Task: estimate the r²SCAN result for monoclinic Hf-Mn-Zn compound HfMnZn2 (P2_1/m) (spin polarisation off).
Answer: ΔE_f -0.1 eV/atom

Q: What does the learned potential PET-MAD, at its own relaxed structure and not DFT's give for rhombohedral zinc arsenide (R3m)?
A: The volume V after geometry optimisation with a machine-learned force field is 20.29 Å3/atom, the ML-potential energy of formation for structures optimised with the same potential is -0.193 eV/atom and the formation energy with respect to competing phases, with relaxations and energies from the same ML interatomic potential is 37 meV atom⁻¹.
As measured, Zn3As2 (Pn-3m) has a volume of 19.61 Å³/atom (diffraction). As measured, Zn3As2 (tetragonal) has a formation enthalpy of -134.7 kJ/mol (298 K).

Task: estimate the HSE result for Ca3OsO6 (P21/c).
Answer: computed min. direct gap 1.22 eV

Q: What does r2SCAN+U give for triclinic LaNi2NO5 (P-1)?
A: The ΔE_f is -1.7 eV/atom.